Computed values

Calculations on F at the O position (F_O) (site 1 of 24) in K4H4Se2Mo5O23 (space group #5) (1 in every 46 substituted) with rev-vdW-DF2 yield a computed widest gap near the Fermi level of 2.192 eV and a computed gap between filled and empty levels of 0.704 eV.

Calculations on Au at the P position (Au_P) in wurtzite-derived Mg2PN3 (16.7% Au doping) with HSE06 yield a computed widest gap near the Fermi level of 2.678 eV, a computed gap between filled and empty levels of 1.052 eV, a net spin moment of the cell of 2 μB and a largest spin moment on one atom of 0.459 μB. Measurements on undoped Mg2PN3 (Cmc21) find a band gap of 5.3 eV (powder, N K-edge X-ray emission and absorption spectroscopy).

Calculations on S at the Br position (S_Br) in NbBr2I2 (space group #71) (1 in every 12 substituted) with GW (G₀W₀@r2SCAN) yield a computed widest gap near the Fermi level of 1.441 eV and a computed gap between filled and empty levels of 1.441 eV.

Calculations on Be2Zn3SSe4 (space group #119) with HISS yield a computed widest gap near the Fermi level of 3.442 eV and a computed gap between filled and empty levels of 3.442 eV.

Calculations on Cs2PbCl2At2 (space group #139) with DD-RSH-CAM yield a computed widest gap near the Fermi level of 4.059 eV and a computed gap between filled and empty levels of 4.059 eV.

Calculations on Cs4TlCl5 (space group #79) with HSE06 yield a computed widest gap near the Fermi level of 5.276 eV and a computed gap between filled and empty levels of 5.276 eV.

Calculations on Fr2MoAgBr6 (space group Fm-3m) with revM11 yield a computed widest gap near the Fermi level of 7.682 eV, a computed gap between filled and empty levels of 7.682 eV and a largest spin moment on one atom of 2.662 μB.

Calculations on B1 PbSe with mBEEF yield a computed widest gap near the Fermi level of 0.750 eV and a computed gap between filled and empty levels of 0.750 eV. In experiments on it, the band gap is 0.26 eV (NaCl type, at L).

With AK13, we obtain for Al at the Zn position (Al_Zn) (site 5 of 6) in ordered ZnSe0.125Te0.875 (space group #25) (1 in every 16 substituted) a computed widest gap near the Fermi level of 2.080 eV and a computed gap between filled and empty levels of 0.000 eV.

Calculations on MoTe2 (space group P-6m2) with SCAN0 yield a computed widest gap near the Fermi level of 2.080 eV and a computed gap between filled and empty levels of 2.080 eV. Experiment gives MoTe2 (2H) a band gap of 1.0 eV (approximate value).

Calculations on Ge at the Si position (Ge_Si) (6-fold site) in benitoite-type BaSi4O9 (1 in every 8 substituted) with r2SCAN yield a computed widest gap near the Fermi level of 4.916 eV and a computed gap between filled and empty levels of 4.916 eV.

With mTASK, we obtain for FeVO4 (space group Imma) a computed widest gap near the Fermi level of 1.625 eV and a computed gap between filled and empty levels of 1.625 eV. In experiments on FeVO4 (phase I, P-1), the band gap is 2.1 eV.

With PBEsol, we obtain for a neutral C-site vacancy (V_C) in NaBa4CuC2O10 (space group #121) (36-atom host supercell) (remark: doubtful) a computed widest gap near the Fermi level of 1.133 eV.

Calculations on Sb substituting for P (site 2 of 5) in BeP2 (space group C2/c) (3.12% Sb) with DD-r2SCANH yield a computed widest gap near the Fermi level of 1.577 eV and a computed gap between filled and empty levels of 1.577 eV.

Calculations on a neutral Ba vacancy (site 2 of 2) in Ba2HfTe4 (space group P21/m) (28-atom cell) with PBEsol yield a computed widest gap near the Fermi level of 1.346 eV and a computed gap between filled and empty levels of 0.000 eV.

With PBEsol+D3(BJ), we obtain for GaAl3P2As2 (space group R3m) a computed widest gap near the Fermi level of 1.349 eV and a computed gap between filled and empty levels of 1.349 eV.

Calculations on Sn3Ge3Se4Te2 (space group Cm) with HSE06 yield a computed widest gap near the Fermi level of 0.496 eV and a computed gap between filled and empty levels of 0.496 eV.

With r2SCAN+rVV10, we obtain for Li2MnSnSe4 (space group I-4) a computed widest gap near the Fermi level of 1.847 eV and a computed gap between filled and empty levels of 1.847 eV. Experiment gives Li2MnSnSe4 (orthorhombic) a band gap of 2.03 eV.

With HSE06, we obtain for a neutral Se interstitial in Ba3SSe2 (space group C2/c) (36-atom cell) a computed widest gap near the Fermi level of 2.820 eV and a computed gap between filled and empty levels of 2.820 eV.

With PBEsol0, we obtain for O at the F position (O_F) (3-fold site) in KCd2F5 (space group #71) (1 in every 20 substituted) (remark: doubtful: the cell isn't fully relaxed) a computed widest gap near the Fermi level of 3.787 eV, a computed gap between filled and empty levels of 3.787 eV, a net spin moment of the cell of 1 μB and a largest spin moment on one atom of 0.882 μB.

With WC, we obtain for a neutral Sb-on-S antisite (Sb_S) (next to 2 Sb and 1 Y) in K2YSbS4 (space group #10) (32-atom host supercell) a computed widest gap near the Fermi level of 1.608 eV and a computed gap between filled and empty levels of 0.000 eV.

With DD-r2SCANH, we obtain for ordered Ru2Ge1.5Si1.5 (space group #5) a computed widest gap near the Fermi level of 0.631 eV and a computed gap between filled and empty levels of 0.631 eV.

Calculations on O at the F position (O_F) (2-fold site) in YCoF5 (space group #15) (1 in every 20 substituted) with PBEsol (remark: doubtful) yield a computed widest gap near the Fermi level of 0.345 eV.

Calculations on In at the Ga position (In_Ga) (site 4 of 7) in Ga7AlSe5S3 (space group #156) (1 in every 21 substituted) with rVV10 yield a computed widest gap near the Fermi level of 0.690 eV and a computed gap between filled and empty levels of 0.690 eV.

With HSE06, we obtain for Zn substituting for Li (site 2 of 2) in CsLi2YBr6 (space group P1) (1 in 6) a computed widest gap near the Fermi level of 2.812 eV, a computed gap between filled and empty levels of 1.369 eV, a net spin moment of the cell of 1 μB and a largest spin moment on one atom of 0.396 μB.

With DD-r2SCANH, we obtain for P at the O position (P_O) in RaB2SnO6 (space group #148) (1 in every 18 substituted) a computed widest gap near the Fermi level of 4.181 eV, a computed gap between filled and empty levels of 4.181 eV, a net spin moment of the cell of 1 μB and a largest spin moment on one atom of 0.324 μB.

With r2SCAN, we obtain for Hf at the Zr position (Hf_Zr) in Cs2Cu2ZrTe4 (space group #21) (1 in every 4 substituted) a computed widest gap near the Fermi level of 1.562 eV and a computed gap between filled and empty levels of 1.562 eV.

Calculations on W at the Cr position (W_Cr) in BaCrO4 (space group #88) (1 in every 10 substituted) with HSE06 yield a computed widest gap near the Fermi level of 4.264 eV and a computed gap between filled and empty levels of 4.264 eV. In experiments on undoped BaCrO4 (Pnma), the band gap is 2.63 eV (powder, UV-visible diffuse reflectance).

With HSE06, we obtain for Hf at the Sr position (Hf_Sr) in SrWO4 (space group #15) (1 in every 4 substituted) a computed widest gap near the Fermi level of 3.858 eV and a computed gap between filled and empty levels of 0.352 eV.

With r2SCAN+rVV10, we obtain for Nb at the Si position (Nb_Si) in Cu2HgSiS4 (space group #31) (1 in every 4 substituted) a computed widest gap near the Fermi level of 0.458 eV and a computed gap between filled and empty levels of 0.154 eV.

Calculations on Ge3Si3N8 (space group P-6) with WC yield a computed widest gap near the Fermi level of 3.226 eV and a computed gap between filled and empty levels of 3.226 eV.

Calculations on Sc at the Lu position (Sc_Lu) in NaLuRuH6 (space group #216) (1 in every 4 substituted) with r2SCAN yield a computed widest gap near the Fermi level of 2.938 eV and a computed gap between filled and empty levels of 2.938 eV.